First-principles data

YGaTe₃ (Cmc2₁) by HSE06+D3(BJ) -> calculated band gap 0.98 eV
AgCu₂Sn (P4mm) by r²SCAN-L -> formation energy 0.14 eV/atom
InGa₂Al₃N₆ (P3m1) by GGA-PBEsol -> formation energy -0.87 eV/atom
HfSn₃O₈ (P-4m2), -0.5% uniaxial strain along [001] by optB88-vdW -> volume 14.2 Å³/atom
BaIrSnO₆ (P312), on the lattice of BaIrGeO6 by mBEEF -> net magnetic moment 0.33 μB/atom
CaAuBi (P6₃mc) by GGA-PBEsol -> lowest optical phonon at the zone centre (negative if imaginary) 47.86 cm⁻¹
Cd₃ZnS₃Te (P3m1), -1.5% biaxial strain in the (0001) plane by LDA -> energy relative to the unstrained cell 3.388 meV/atom, mean in-plane stress, positive in tension -1.473 GPa
Ag₂Cu₃Al₂ (C2/m) by HSE12 -> volume 14.3 Å³/atom
AgAuAl₂O₄ (P-6m2), +3% uniaxial strain along [0001], other dimensions held by ωB97X -> calculated smallest direct gap 7.189 eV
CaYZn (Cm) by HISS+SOC -> density of states within about 0.4 eV of the Fermi level 0.654 states/eV per atom
SrZrAsPO₈ (Cm) by r²SCAN -> formation energy -2.71 eV/atom
SrCaZrPbO6 (R3), +1.6% uniaxial strain along [1-100] by G0W0+BSE -> binding energy of the lowest direct exciton 0.499 eV, refractive index at 589 nm with excitons 2.323
Sc₃As₂S (Immm) by LDA -> lowest optical phonon at the zone centre (negative if imaginary) 114.5 cm⁻¹
ScInAl₂N₄ (P-4m2), -1.2% biaxial strain in the (100) plane by PET-MAD-S 1.6 (machine-learned potential) -> mean lattice thermal conductivity at 300 K 70.44 W/(m K), lattice thermal conductivity across the c axis at 300 K 89.97 W/(m K), lattice thermal conductivity along the c axis at 300 K 31.39 W/(m K), mean lattice thermal conductivity at 300 K with a single isotope of each element 70.75 W/(m K)
NaBaAgSnTe₃S (P1) by GGA-PBEsol -> volume 31.2 Å³/atom
W₂SiC (Imm2) by AM05 (remark: doubtful: it includes the strain energy of another functional's geometry) -> energy of mixing from WC and WSi in the P-6m2 structure 400.7 meV/atom
BaGa₄Zn₃ (P4/mmm) by HSE06 -> volume 20.9 Å³/atom
NaTiFeBiO6 (R3) by GGA-PBEsol -> net magnetic moment 0.20 μB/atom
In₄PbS₃ (I4/mmm) by GGA-PBEsol -> volume 23.6 Å³/atom
ScAlN₂ (Pmmn), -1.5% uniaxial strain along [100] by rSCAN -> volume 9.8 Å³/atom
CrRu₂ (Cmmm), on the lattice of CrAu2 by GGA-PBEsol -> density of states within about 0.4 eV of the Fermi level 1.139 states/eV per atom, highest zone-centre vibration of the computed cell 206.2 cm⁻¹, largest spin moment on one atom 2.993 μB
MgCd2ZnS4 (Pm) by r²SCAN -> density 3.959 g/cm³, mean distance to the nearest neighbour 2.420 Å, lattice constant a 6.598 Å, lattice constant b 4.025 Å, lattice constant c 6.991 Å, β of the conventional cell 90.06 °
Al6P2AsSb3 (P3m1), on the lattice of Ga6P2AsSb3 by HISS+SOC -> calculated band gap 0.89 eV
SnZn4Se5 (I-4) by LDA -> hole mass (harmonic mean over directions) 0.814 m_e
TaNbC2 (R3m) by HSE12 -> density of states within about 0.2 eV of the Fermi level 0.039 states/eV per atom
CaF₂ (P4₂/mnm) by MS-PBEl -> volume 16.8 Å³/atom; vs experiment: CaF2 (Fm-3m): volume = 13.59 Å³/atom (298 K, diffraction)
In₂BP₃ (I-4m2), -1.5% biaxial strain in the (001) plane, other dimensions held by HSE06 -> calculated band gap 1.02 eV
CdSiP₂ (I-42d), -1.5% biaxial strain in the (001) plane by r²SCAN -> energy relative to the unstrained cell 3.388 meV/atom, mean in-plane stress, positive in tension -1.680 GPa
CaZr2TeO8 (Cmmm) by HSE06 -> calculated band gap 4.04 eV
Hf3Ru2Co (P4/mmm) by SOGGA -> volume 15.9 Å³/atom
BaPdAlSi₂ (I4mm) by GGA-PBEsol -> elastic constant C33 139.5 GPa, elastic constant C44 54.19 GPa, Poisson's ratio (Hill average) 0.260, longitudinal speed of sound in a polycrystal 5.178 km/s, transverse speed of sound in a polycrystal 2.947 km/s, elastic Debye temperature 358.5 K
Tl₂HfZrS₄Cl₂ (Pm) by r²SCAN -> formation energy -1.57 eV/atom